First-principles data

## tetragonal TiGeO4 (No. 119)
optB88-vdW results
volume: 11.5 Å³/atom

## monoclinic intermetallic Co3IrPt8 (No. 12)
PBEsol+DMFT results
largest lasting moment of a d shell in the paramagnet: 1.426 μB
largest instantaneous moment of a d shell: 1.855 μB
mass enhancement of the quasiparticles: 2.314

## rhombohedral tantalum diselenide (No. 166), +3% biaxial strain in the (0001) plane, other dimensions held
DFT (LDA) results
density of states within about 0.2 eV of the Fermi level: 0.650 states/eV per atom
mean Fermi velocity: 4.237 10⁵ m/s

## monoclinic SnCd2Se3S (No. 8)
PET-OMat-S (machine-learned potential) results
bulk modulus: 23 GPa

## tetragonal Ag2Ba2SeTeF2 (No. 99)
DFT (PBEsol) results
lowest optical phonon at the zone centre (negative if imaginary): 43.93 cm⁻¹

## ScRhNi2 (P4/mmm)
optB86b-vdW results
density of states within about 0.4 eV of the Fermi level: 1.097 states/eV per atom
spin polarisation near the Fermi level: -15.71 %
largest spin moment on one atom: 0.319 μB

## monoclinic LaCa4B3O10 (No. 8), at 5 GPa
DFT (r2SCAN) results
lattice constant a: 8.033 Å
lattice constant b: 15.80 Å
lattice constant c: 3.576 Å
density: 3.670 g/cm³
mean distance to the nearest neighbour: 1.672 Å
shortest distance from Ca to its first shell of neighbours: 2.250 Å
observed: LaCa4B3O10 (Cm): a = 8.168, b = 16.081, c = 3.63 Å (X-ray diffraction, on the paper's own axes)

## orthorhombic indium aluminum nitride InAl3N4 (No. 38), -1.5% biaxial strain in the (001) plane
HSE12 results
calculated smallest direct gap: 3.586 eV

## hexagonal calcium antimonide CaSb (No. 194)
BLYP results
volume: 34.6 Å³/atom

## BaSnO3 (Cmcm)
DFT (r2SCAN) results
shear modulus (Hill average): 69.99 GPa
Young's modulus (Hill average): 179.0 GPa
Poisson's ratio (Hill average): 0.279
longitudinal speed of sound in a polycrystal: 5.744 km/s
transverse speed of sound in a polycrystal: 3.180 km/s
observed: BaSnO3 (Pm-3m): longitudinal speed of sound = 6373 m/s (ceramic, 95% dense, ultrasonic pulse-echo), transverse speed of sound = 3.82 km/s (polycrystal, 95% dense, 295 K, ultrasonic pulse-echo); BaSnO3 (cubic, Pm-3m): shear modulus = 99.9 GPa (ceramic), Young's modulus = 244 GPa (ceramic, 298 K, about 95% dense), Poisson's ratio = 0.22 (ceramic)

## MnAu (P4/mmm)
PBEsol+DMFT results
calculated band gap: 0.00 eV
observed: MnAu (phase not stated): band gap = 0 eV (metallic, no gap)

## tetragonal magnesium orthosilicate (No. 122)
DFT (PBEsol) results
energy of formation: -2.87 eV/atom
observed: Mg2SiO4 (forsterite, Pnma): formation enthalpy = -2173 kJ/mol, or -3.2174 eV/atom (298.15 K)